Computed values

At the PBEsol+SOC level, Pb2CoZnO2Se2 [P3m1] (remark: not the ground state) shows a largest spin moment on one atom of 2.253 μB and a largest orbital moment on one atom, in size of 0.146 μB. According to DFT (PBEsol), scandium(III) selenide (Sc2Se3) [No. 62] (+4.5% biaxial strain in the (001) plane) has a volume of 21 Å³/atom. At the HISS level, Al5C3N [P63mc] (+1% uniaxial strain along [11-20], other dimensions held) shows a calculated band gap of 2.0 eV. Experimentally, unstrained Al5C3N (alloy, P63/mmc) has a band gap of 2.2 eV. According to DFT (PBEsol), PdAgN2 [No. 194] has a formation energy of 0.9 eV/atom.